Co₄IrRu (space group Amm2) / GGA-PBEsol / volume: 12 Å³ per atom
Ni₃RhSe₈ (space group P3̄m1), neutral nickel self-interstitial, 36-atom host supercell / HSE06+D3(BJ) / density of states within about 0.4 eV of the Fermi level: 0.260 states/eV per atom
Ga₂NP (space group Cm), neutral vacancy on the nitrogen sublattice (site 2 of 3), 24-atom cell, μi = μi(pure element) / GGA-PBEsol / formation energy: 2.1 eV
CrRu₂Zn(1 1 0) surface (space group P4/mmm), 4.1 Å thick / HSE (remark: doubtful: it includes the strain energy of another functional's geometry) / surface energy: 2.5 J/m²
Cd₂HfO₆Sn (space group R3), bismuth on the tin site, 1 in every 4 substituted / GGA-PBEsol / substitution energy: 2.8 eV
Al₂CGa₁₂N₁₃ (space group C2) / r2SCAN+D3(BJ)-ATM (remark: doubtful: the moment doesn't fit the electron count, so bands are partly filled on this k-mesh) / largest spin moment on one atom: 0.311 μB
Cl₂IRbSn (space group P1̄) / DFT-LDA (remark: doubtful: it includes the strain energy of another functional's geometry) / formation energy: -1.4 eV per atom
KP₃Zn₄ (space group R3̄m) / sX-LDA / theoretical band gap: 1.0 eV
BaLa₂O₆Sn (space group P2₁/c), vanadium on the tin site, 1 in every 4 substituted / r²SCAN / substitution energy: -2.0 eV
Al2PAs (space group P-6m2), (11-20) surface, 7.3 Å film / DFT-LDA (remark: doubtful: it includes the strain energy of another functional's geometry) / surface energy: 0.8 J/m²
Al₅As₃Se₃ (space group Pm) / r²SCAN / lattice constant a: 3.951 Å / lattice constant b: 11.84 Å / lattice constant c: 5.660 Å
Zn4Al (space group R-3m), (0001) surface, 10.9 Å film / vdW-DF3-opt1 (remark: doubtful: it includes the strain energy of another functional's geometry) / surface energy: 0.8 J/m²
perovskite CaO₃Sn / GGA-PBEsol / volume: 12 Å³ per atom; vs experimental value: volume 12.42 Å³/atom (diffraction)
AsS₂Y₃(1 0 0) surface (space group Immm), 7.9 Å thick / r²SCAN / surface energy: 1.3 J/m²
AuNi₂Zn (space group P4/mmm) / HSE (remark: doubtful: the cell isn't fully relaxed) / volume: 14 Å³ per atom
Sc₂SeTe (space group P6̄m2) / GGA-PBEsol / lowest optical phonon at the zone centre (negative if imaginary): 136.0 cm⁻¹